DFT results

compound; space group; method; computed band gap [eV]; lab value
rhombohedral gallium aluminum oxide GaAlO3; #160; HSE06 hybrid DFT; 4.80; GaAlO3 (alloy, R-3c): band gap = 6.45 eV (film, XPS energy-loss onset)
trigonal tin rhenium sulfide SnReS4; #156; vdW-DF2; 0.00; -